DFT results

In experiments on unstrained AgCrS2 (R3m), the volume is 18.11 Å³/atom (diffraction). With GGA-PBEsol, we obtain for AgCrS₂ (R3m, No. 160) (-4.5% biaxial strain parallel to (0001)) an average volume per atom of 16.5 Å3/atom. Calculations on TaSiC₂ (P3m1, No. 156) with GGA-PBEsol yield an average volume per atom of 12.1 Å3/atom. Calculations on WCo2 (I4/mmm) with PET-OMat-S (machine-learned potential) yield an average volume per atom of 12.5 Å3/atom. With MACE-MPA-0 (machine-learned potential), we obtain for Ir2CoPtAl4 (Cmmm) an average volume per atom of 13.4 Å3/atom. With MACE-MPA-0+D3(BJ) (machine-learned potential), we obtain for In₂GaAlS₆ (P6̄m2, No. 187) (4 GPa) an average volume per atom of 19.8 Å3/atom. With PET-OMAD-S (machine-learned potential), we obtain for Mg₂Sn₂Se₃S (I4/mmm, No. 139) (1 GPa) an average volume per atom of 22.6 Å3/atom. Calculations on InGa₂AlAs₄ (Cm, No. 8) with MACE-MPA-0 (machine-learned potential) yield an average volume per atom of 25.2 Å3/atom. Calculations on LaO (Fm3̄m, No. 225) with GGA-PBE yield an average volume per atom of 17.2 Å3/atom. Calculations on InGa₂AlO₆ (Cm, No. 8) with GGA-PBEsol yield an average volume per atom of 11.1 Å3/atom. With SevenNet-l3i5 (machine-learned potential), we obtain for Mg₃CdZn₂O₆ (P3m1, No. 156) (-2% biaxial strain parallel to (0001)) an average volume per atom of 12.8 Å3/atom. With PET-OMat-S (machine-learned potential), we obtain for HfTiV₂O₈ (Imm2, No. 44) (-0.8% biaxial strain parallel to (001)) an average volume per atom of 10.9 Å3/atom. Measurements on RbGeI3 (Pm-3m) find a volume of 43.07 Å³/atom (diffraction). Calculations on rhombohedral perovskite RbGeI₃ with DFT-LDA (remark: doubtful) yield an average volume per atom of 37.5 Å3/atom. With PET-OMAD-S (machine-learned potential), we obtain for SiWO₅ (Pm, No. 6) an average volume per atom of 13.5 Å3/atom. Experiment gives GeS2 (I-42d) a volume of 22.88 Å³/atom (diffraction). With PET-MAD-S 1.6+D3(BJ) (machine-learned potential), we obtain for GeS2 (P42/nmc) an average volume per atom of 22.4 Å3/atom. Calculations on NiCuIn (P3m1) with MACE-MPA-0 (machine-learned potential) yield an average volume per atom of 14.6 Å3/atom. Calculations on Pd₆AlBi (P4/mmm, No. 123) (-1.5% [001] uniaxial strain) with GGA-PBEsol yield an average volume per atom of 15.5 Å3/atom. Calculations on Li₂TaNbO₆ (R3, No. 146) (ordered R3 structure with 60% unlike-atom pairs) with DFT-LDA yield an average volume per atom of 10.8 Å3/atom. Experiment gives Ge (Fd-3m) a volume of 22.63 Å³/atom (diffraction). Calculations on 4H-Ge with DFT-LDA yield an average volume per atom of 22.7 Å3/atom. With GGA-PBEsol, we obtain for Na₂Mg₂CS (Pmm2, No. 25) an average volume per atom of 20.6 Å3/atom. Calculations on Sc2Ge2O7 (Fd-3m) (+1.6% biaxial strain in the (111) plane) with rigid-ion Morse (force field) yield an average volume per atom of 10.6 Å3/atom. Calculations on cubic Mg₂Ge with GGA-PBE yield an average volume per atom of 22.0 Å3/atom. With GGA-PBE, we obtain for SnGe₇ (Cm, No. 8) (-1% biaxial strain parallel to (001)) an average volume per atom of 25.4 Å3/atom. With vdW-DF-cx, we obtain for In₂AlN₃ (I4̄m2, No. 119) an average volume per atom of 13.9 Å3/atom. With AM05, we obtain for CuNiCl₄ (Cmmm, No. 65) (remark: doubtful: it relaxed to a cell whose proportions differ from the given one's by over 8%) an average volume per atom of 20.8 Å3/atom.